Calculations on MnP-type WP [Pnma] (-0.75% uniaxial strain along [010]) with PET-OMAD-S (machine-learned potential) yield an atomic volume of 14.2 Å^3/atom. In experiments on unstrained WP (Pnma), the volume is 14.39 Å³/atom (diffraction). With PBEsol, we obtain for MnCu4In [F-43m, No. 216] (ferromagnetic alignment) an atomic volume of 13.4 Å^3/atom. Calculations on Na2AlNiO4 [P2/m, No. 10] (external pressure of 4 GPa) with PBEsol (remark: not the ground state) yield an atomic volume of 9.3 Å^3/atom. With AM05, we obtain for VOF2 [C2/c, No. 15] an atomic volume of 11.8 Å^3/atom. With optB88-vdW, we obtain for TaAu5 [P4/mmm] an atomic volume of 17.9 Å^3/atom. With GFN1-xTB (tight binding), we obtain for V3C [Cmcm] (remark: doubtful: it relaxed to a cell whose proportions differ from the given one's by over 8%) an atomic volume of 11.5 Å^3/atom. With r2SCAN, we obtain for InAl3P2SbAs [Cm, No. 8] ((100) plane strained biaxially by +1%) an atomic volume of 24.7 Å^3/atom. With HSE06, we obtain for Ba2WO5 [Pnma, No. 62] an atomic volume of 15.3 Å^3/atom. With r²SCAN+rVV10+SOC, we obtain for C4H6N2S2Sn [Pmmn, No. 59] (external pressure of 2 GPa) an atomic volume of 12.1 Å^3/atom. As measured, C4H6N2S2Sn (Pmmn) at ambient pressure has a volume of 13.92 Å³/atom (174 K, diffraction). With PET-OMat-S (machine-learned potential), we obtain for mu-W6Fe7 an atomic volume of 13.0 Å^3/atom. Calculations on Mg3Y4Ga [P4/mmm] (+3% biaxial strain in the (001) plane) with PET-OMat-S (machine-learned potential) yield an atomic volume of 26.8 Å^3/atom. With HSE06, we obtain for RbVBr6 [F-43m, No. 216] (uniaxial strain ∥ [001]: +1.5%) an atomic volume of 37.3 Å^3/atom. Calculations on Cd2HgZn2Te5 [R3m, No. 160] (R3m site ordering, fraction of unlike pairs = 40%) with PBEsol yield an atomic volume of 31.7 Å^3/atom. With PET-OMAD-S (machine-learned potential), we obtain for Ti4W5 [P-3m1, No. 164] ((10-10) plane strained biaxially by -1%) an atomic volume of 15.5 Å^3/atom. With OFR2, we obtain for Ag2Te [Cmcm, No. 63] an atomic volume of 25.5 Å^3/atom. Experiment gives Ag2Te (P21/c) a volume of 22.58 Å³/atom (295 K, diffraction). With PET-OMat-S (machine-learned potential), we obtain for Ru4Cu2NiAl7 [C2/m, No. 12] an atomic volume of 13.2 Å^3/atom. Calculations on V2MoTe6 [P-6m2, No. 187] with r²SCAN+rVV10 yield an atomic volume of 26.9 Å^3/atom. With r²SCAN+D3(BJ), we obtain for C4H4I2 [P-1, No. 2] an atomic volume of 16.5 Å^3/atom. Measurements on it find a volume of 16.56 Å³/atom (90 K, diffraction). Calculations on Tl2PbF2I4 [I4/mmm, No. 139] with HSE06 yield an atomic volume of 35.0 Å^3/atom. Calculations on Ir ((110) plane strained biaxially by +3%) with LDA yield an atomic volume of 14.4 Å^3/atom. Measurements on unstrained Ir (Fm-3m) find a volume of 14.15 Å³/atom (diffraction). With PBEsol, we obtain for AgCu8 [I4/mmm, No. 139] an atomic volume of 12.0 Å^3/atom. Calculations on Sr3Zn [P4/mmm, No. 123] ((001) plane strained biaxially by +1%) with r2SCAN yield an atomic volume of 42.3 Å^3/atom. Calculations on CuAl [Pm-3m, No. 221] with N12 yield an atomic volume of 12.7 Å^3/atom. In experiments on CuAl (C2/m), the volume is 14.03 Å³/atom (diffraction). Calculations on Mg2NiO4 [Imma, No. 74] with LDA yield an atomic volume of 9.9 Å^3/atom. With PBEsol, we obtain for InGa6N4As3 [R3m] an atomic volume of 16.4 Å^3/atom. Calculations on Ta2As2P [Cm, No. 8] with PBEsol yield an atomic volume of 17.8 Å^3/atom. Calculations on Pd3In2 [P-3m1, No. 164] with PBEsol yield an atomic volume of 18.5 Å^3/atom. With PBEsol, we obtain for TiNi2Si6 [P-3m1, No. 164] ((0001) plane strained biaxially by -3%) an atomic volume of 13.5 Å^3/atom. Calculations on CoGeO3 [R32, No. 155] with HSE06 yield an atomic volume of 9.7 Å^3/atom. Experimentally, CoGeO3 (C2/c) has a volume of 11.11 Å³/atom (diffraction). With LDA+SOC, we obtain for SnSe3 [P4/nmm, No. 129] (remark: doubtful: it relaxed to a cell whose proportions differ from the given one's by over 8%) an atomic volume of 23.5 Å^3/atom. Calculations on TiSb [P2_13, No. 198] with TM yield an atomic volume of 19.1 Å^3/atom. Measurements on TiSb (P63/mmc) find a volume of 22.91 Å³/atom (diffraction). With PBEsol, we obtain for CsK2MnO4 [I-42m, No. 121] an atomic volume of 19.3 Å^3/atom.